Formula & Symmetry & Case & Functional & Remark & Result & measured \\
\hline
ScCo6InN2 & P4/mmm, tetragonal & (001) in-plane biaxial strain of -1% & PBEsol & - & lattice constant a 3.747 Å; lattice constant c 7.642 Å; density 8.381 g/cm³; mean distance to the nearest neighbour 2.036 Å; shortest distance from Co to its first shell of neighbours 1.873 Å; longest distance from Co to its first shell of neighbours 1.927 Å & - \\
HfGeZr2O8 & P1, triclinic & - & HSE06@PBE & - & calculated band gap 5.81 eV & - \\
Mg2Pb & P-3m1, trigonal & - & PET-MAD-S 1.6 (machine-learned potential) & - & shear modulus (Hill average) 15.42 GPa; Young's modulus (Hill average) 40.82 GPa; elastic constant C11 60.28 GPa; elastic constant C12 26.67 GPa; elastic constant C13 26.57 GPa; elastic constant C33 66.72 GPa & Mg2Pb (Fm-3m): shear modulus 28.3 GPa, Young's modulus 68.2 GPa \\
CaIn2Si2 & P4mm, tetragonal & - & PBEsol & - & volume 27.1 Å³/atom & - \\
WRuSi & P-62m, hexagonal & - & r2SCAN+rVV10 & - & calculated band gap 0.00 eV & - \\
In2AlN3 & Cmc21, orthorhombic & -3% axial strain in the [010] direction & r2SCAN+D3(BJ) & - & calculated smallest direct gap 1.334 eV & - \\
SnC & P63mc, hexagonal & +1.5% axial strain in the [1-100] direction & PBEsol & - & mean electron effective mass 0.09 m_e & - \\
Ge2Sb2SeTe4 & Cm, monoclinic & (010) in-plane biaxial strain of -3% & PBEsol & - & volume 27.5 Å³/atom & - \\
Ga2AlAs3 & P3m1 & +2.4% biaxial strain in the (0001) plane & HSE06@PBE & - & calculated smallest direct gap 1.008 eV & - \\
ordered GaSe0.5S0.5 & P-6m2, hexagonal & -2% axial strain in the [1-100] direction & optB88-vdW & - & hole mass (harmonic mean over directions) 0.301 m_e & - \\
hcp Fe & - & (0001) biaxial strain, ε∥ = +1.5%, ε⊥ = 0 & optB88-vdW & - & calculated band gap 0.00 eV & unstrained Fe (phase not stated): band gap 0 eV (a metal, no gap) \\
2H-SnS2 & P-3m1, trigonal & -1% axial strain in the [1-100] direction & HSE06 & - & calculated smallest direct gap 2.571 eV & unstrained SnS2 (CdI2 type (C6), P-3m1): smallest direct gap 2.88 eV (direct transition, optical absorption) \\
ordered In0.5Ga0.5As & Cm, monoclinic & - & PBE+D3(BJ) & doubtful: it includes the strain energy of another functional's geometry & formation energy -0.22 eV/atom & - \\
SnGe3Si2N8 & Pm & +1.5% biaxial strain in the (001) plane & PBE+D3(BJ) & - & volume 12.6 Å³/atom & - \\
RuSi2 & Fm-3m, cubic & in the NiSi2 lattice & LDA & - & density of states within about 0.2 eV of the Fermi level 0.646 states/eV per atom; mean Fermi velocity 6.145 10⁵ m/s & - \\
TiNiAl4 & Amm2, orthorhombic & [100]–[001] shear strain: +3% & PET-OMat-S (machine-learned potential) & - & energy relative to the unstrained cell 3.670 meV/atom; shear stress 2.642 GPa & - \\
tetragonal perovskite BaTiO3 & - & (100) in-plane biaxial strain of +0.75% & PBE & - & volume 13.6 Å³/atom & unstrained BaTiO3 (P4mm): volume 12.86 Å³/atom (diffraction) \\
TiN & - & +3% axial strain in the [001] direction & MEAM (force field) & without LO-TO splitting & highest zone-center phonon frequency 501 cm-1 & - \\
SnGeBi4Te8 & - & free-standing 2D crystal, +2% uniaxial strain along the shortest lattice vector, other dimensions fixed & HSE06 & - & electron affinity 4.34 eV & - \\
Ti2TaNbRu4 & P4/mmm, tetragonal & (001) in-plane biaxial strain of +1.6% & PBEsol & - & strain normal to the (001) plane -2.055 % & - \\
orthorhombic CaHfO3 & Pnma & - & MACE-MPA-0 (machine-learned potential) & - & volume 12.9 Å³/atom & - \\
quartz (SiO2) & P3221, trigonal & at 5 GPa & HSE06@PBE & - & calculated band gap 7.89 eV & SiO2 (quartz, P3121) at ambient pressure: band gap 9.0 eV (approximate) \\
ordered MgS0.6Se0.4 & R3m, rhombohedral & - & MACE-MPA-0 (machine-learned potential) & without LO-TO splitting & highest zone-center phonon frequency 385 cm-1 & - \\
Sc2SeTe2 & R-3m & - & LDA & - & density of states within about 0.2 eV of the Fermi level 0.143 states/eV per atom; shear modulus (Hill average) 25.18 GPa; Young's modulus (Hill average) 61.23 GPa; elastic constant C11 89.03 GPa; elastic constant C12 18.47 GPa; elastic constant C13 15.71 GPa & - \\